First-principles data

- alpha′-Ag3In, under uniaxial strain of +3.6% in the [111] direction: LAK density of states within about 0.2 eV of the Fermi level 0.287 states/eV per atom, mean Fermi velocity 12.83 10⁵ m/s
- hexagonal AuBi2Zr6 (space group #189): r²SCAN density of states within about 0.2 eV of the Fermi level 0.608 states/eV per atom
- HfZrI4Cl2 (space group C2): OFR2 (remark: doubtful) density of states within about 0.2 eV of the Fermi level 0.416 states/eV per atom
- trigonal MgRh2Sn2Y (space group #164), using the MgYRh2Ge2 cell parameters: r²SCAN density of states within about 0.2 eV of the Fermi level 0.383 states/eV per atom, shear modulus (Hill average) 66.02 GPa, Young's modulus (Hill average) 175.7 GPa, elastic constant C11 318.0 GPa, elastic constant C12 152.5 GPa, elastic constant C13 124.6 GPa
- BaZnCd6 (space group P4/mmm): mTASK density of states within about 0.2 eV of the Fermi level 0.370 states/eV per atom
- tetragonal Sb4Ti3 (space group #139): HSE06 density of states within about 0.2 eV of the Fermi level 0.399 states/eV per atom
- CrB-type VB (space group Cmcm): PBEsol density of states within about 0.2 eV of the Fermi level 0.308 states/eV per atom, mean Fermi velocity 4.012 10⁵ m/s
- rhombohedral AlRh4Sc2Zn (space group #166), using the Sc2Rh4ZnSn cell parameters: rev-vdW-DF2 density of states within about 0.2 eV of the Fermi level 0.343 states/eV per atom
- orthorhombic Ba2GeSn3 (space group #44): MS-B86bl density of states within about 0.2 eV of the Fermi level 0.485 states/eV per atom
- trigonal CuN2Zr (space group #156): WC density of states within about 0.2 eV of the Fermi level 0.952 states/eV per atom, mean Fermi velocity 2.383 10⁵ m/s
- Ca2Co2N3 (space group C2/m), at 5 GPa: MVS density of states within about 0.2 eV of the Fermi level 0.493 states/eV per atom, spin polarisation near the Fermi level 1.08 %, largest spin moment on one atom 1.799 μB
- cubic Al2Pd (space group #225), (110)-plane biaxial strain: -1.5%, cell clamped out of plane: r²SCAN density of states within about 0.2 eV of the Fermi level 0.361 states/eV per atom, mean Fermi velocity 11.16 10⁵ m/s, energy relative to the unstrained cell 6.427 meV/atom, mean in-plane stress, positive in tension -4.265 GPa
- rhombohedral C4Hf2SiZr (space group #160), using the ZrNb2SiC4 cell parameters: r²SCAN density of states within about 0.2 eV of the Fermi level 0.135 states/eV per atom
- Mn2AlB2 MAB phase (space group Cmmm), -2.4% biaxial strain in the (100) plane: HSE06 density of states within about 0.2 eV of the Fermi level 0.098 states/eV per atom, spin polarisation near the Fermi level 98.71 %, largest spin moment on one atom 0.608 μB, energy relative to the unstrained cell 18.95 meV/atom, mean in-plane stress, positive in tension -14.97 GPa [lab value: unstrained Mn2AlB2 (Cmmm): ordered moment = 0.71 μB (for Mn, 1.6 K, neutron powder diffraction)]
- TiAuAl (space group P63/mmc), -1.5% biaxial strain in the (10-10) plane: LDA+SOC density of states within about 0.2 eV of the Fermi level 0.904 states/eV per atom
- cubic AuIn2 (space group #225), +3% equibiaxial strain in (110): r²SCAN density of states within about 0.2 eV of the Fermi level 0.344 states/eV per atom, mean Fermi velocity 11.59 10⁵ m/s, energy relative to the unstrained cell 11.48 meV/atom, mean in-plane stress, positive in tension 2.629 GPa
- Ca2Au4Zn3Ga (space group P-4m2), -4.5% uniaxial strain along [110], other dimensions held: MS-B86bl (remark: doubtful) density of states within about 0.2 eV of the Fermi level 0.393 states/eV per atom
- Cu2Ag7 (space group P-31m), at 6 GPa: PBEsol density of states within about 0.2 eV of the Fermi level 0.235 states/eV per atom
- hexagonal In2PdY6 (space group #189), strained +1.2% in shear between [1-100] and [11-20]: PBEsol density of states within about 0.2 eV of the Fermi level 1.480 states/eV per atom, energy relative to the unstrained cell 0.294 meV/atom, shear stress 0.296 GPa
- PdCo3GeSi3 (space group R3): PBEsol density of states within about 0.2 eV of the Fermi level 0.443 states/eV per atom
- cubic CaIn (space group #221), using the CaLi cell parameters: HSE12s+SOC density of states within about 0.2 eV of the Fermi level 0.441 states/eV per atom, mean Fermi velocity 10.43 10⁵ m/s, shear modulus (Hill average) 16.42 GPa, Young's modulus (Hill average) 38.35 GPa, elastic constant C11 32.16 GPa, elastic constant C12 12.76 GPa
- cubic indium(II) sulfide (InS) (space group #221): GW (G₀W₀@PBEsol) density of states within about 0.2 eV of the Fermi level 0.244 states/eV per atom, mean Fermi velocity 10.91 10⁵ m/s
- orthorhombic C3Hf4N (space group #65): LDA (VWN) density of states within about 0.2 eV of the Fermi level 0.173 states/eV per atom
- orthorhombic Co2Ge3Ti3W (space group #38): r²SCAN density of states within about 0.2 eV of the Fermi level 0.596 states/eV per atom